DFT results

Q: What does PET-MAD-S 1.6 (machine-learned potential) give for polar orthorhombic HfO<sub>2</sub> in Pca2<sub>1</sub> (-1% [010] uniaxial strain)?
A: The cell volume per atom is 11.1 Å³ per atom.
Measurements on unstrained HfO2 (P21/c) find a volume of 11.53 Å³/atom (diffraction).

Task: estimate the AM05 result for CrB-type NiB (-1.5% [010] uniaxial strain).
Answer: cell volume per atom 7.8 Å³ per atom
When unstrained NiB (Cmcm) is measured, the volume is 8.02 Å³/atom (diffraction).

Task: estimate the HSE06 result for Ga3BNAs3 in Amm2.
Answer: cell volume per atom 17.3 Å³ per atom

Q: What does PBEsol give for Be<sub>2</sub>Zn<sub>3</sub>Se<sub>4</sub>Te in R3m?
A: The cell volume per atom is 21.2 Å³ per atom.

Q: What does MS0 give for InAl<sub>2</sub>GaAs<sub>2</sub>Sb<sub>2</sub> in Pm ((010) biaxial strain, ε = -1.5%)?
A: The cell volume per atom is 26.8 Å³ per atom.

Task: estimate the PBEsol result for FeN<sub>2</sub> in Pnnm.
Answer: cell volume per atom 7.4 Å³ per atom

Q: What does HSEsol give for GdCuOSe in P4/nmm (+2.25% [100] uniaxial strain)?
A: The cell volume per atom is 16.5 Å³ per atom.

Task: estimate the PET-OMAD-S (machine-learned potential) result for Zn<sub>2</sub>CdHgS<sub>3</sub>Se in Pm ((001) biaxial strain, ε = +1.2%).
Answer: cell volume per atom 23.0 Å³ per atom

Q: What does PBEsol give for CuPbSb in P2<sub>1</sub>3?
A: The cell volume per atom is 23.1 Å³ per atom.

Task: estimate the r2SCAN-L result for L10 FePt in P4/mmm.
Answer: cell volume per atom 14.0 Å³ per atom
As measured, it has a volume of 13.70 Å³/atom (diffraction).

Task: estimate the BLYP result for Zr<sub>2</sub>PdN in R3m.
Answer: cell volume per atom 16.5 Å³ per atom

Q: What does HSE06+D3(BJ) give for GaTe in R-3m?
A: The cell volume per atom is 28.8 Å³ per atom.
As measured, GaTe (C2/m) has a volume of 29.94 Å³/atom (diffraction).

Task: estimate the PET-MAD-S 1.6 (machine-learned potential) result for Cu<sub>3</sub>Si in Pmm2.
Answer: cell volume per atom 11.7 Å³ per atom

Task: estimate the optB88-vdW result for Mn<sub>5</sub>Si in R32 (remark: doubtful: the cell isn't fully relaxed).
Answer: cell volume per atom 10.9 Å³ per atom

Q: What does revTPSS give for PbSn<sub>3</sub>Se<sub>4</sub> in Cmmm?
A: The cell volume per atom is 27.2 Å³ per atom.

Q: What does MACE-MPA-0 (machine-learned potential) give for ScNbSe<sub>4</sub> in C2/m?
A: The cell volume per atom is 27.9 Å³ per atom.